When a 2D slab of monoclinic WNbSe3S in Cm (1L nanosheet) is calculated with LDA, the work function Φ is 5.74 eV.
We ran LDA on monoclinic Sn2HfGeO8 in P2/m and found that its average electron effective mass is 0.24 m₀.
We ran PBE on ScBN2 in P3m1 and found that its highest Gamma-point phonon wavenumber of the calculated cell is 1153 cm⁻¹.
We ran LDA on FeB-type lanthanum monosilicide(001) in Pnma (5.9 Å thin film) and found that its D(E) averaged from about 0.2 eV below to about 0.2 eV above E_F is 0.823 states/eV per atom.
We ran r2SCAN on trigonal Mn3Cd2ZnTe6 in P312 (remark: not the ground state; doubtful: it includes the strain energy of another functional's geometry) and found that its formation energy per atom is -0.39 eV atom⁻¹.
When hexagonal bismuth tellurochloride in P63mc is calculated with PBE+D3(BJ), the formation energy per atom is -0.63 eV atom⁻¹. As measured, it has a formation enthalpy of -165 kJ/mol, or -0.571 eV per atom (give or take 0.023, at 298 K, from vapour pressures).
When the (110) surface of thortveitite (Sc2Si2O7) in C2/m (15.2 Å film) is calculated with PBE, the VBM depth below vacuum is 7.30 eV.
We ran PET-OMat-S (machine-learned potential) on half-Heusler VCoSn in F-43m and found that its V/N is 16.3 Å³ per atom.
We ran PBE+D4 on In replacing Cd (site 2 of 4) in trigonal Cd4S3Se in P3m1 (In doping level: 6.25%) and found that its calculated width of the largest electronic gap close to E_F is 0.508 eV and its calculated gap between the highest occupied and lowest unoccupied levels is 0.000 eV.
When hexagonal PdCo(11-20) in P-6m2 (6.6 Å thin film) is calculated with PBEsol, the net magnetic moment μ is 1.10 μB per atom.
When a neutral Se vacancy (site 1 of 3) in a sheet of Sb4SSe5 (20-atom supercell) is calculated with PBEsol, the work function Φ is 4.62 eV.
We ran LDA on Ca2ZnSn in Amm2 and found that its calculated band-gap energy is 0.00 eV.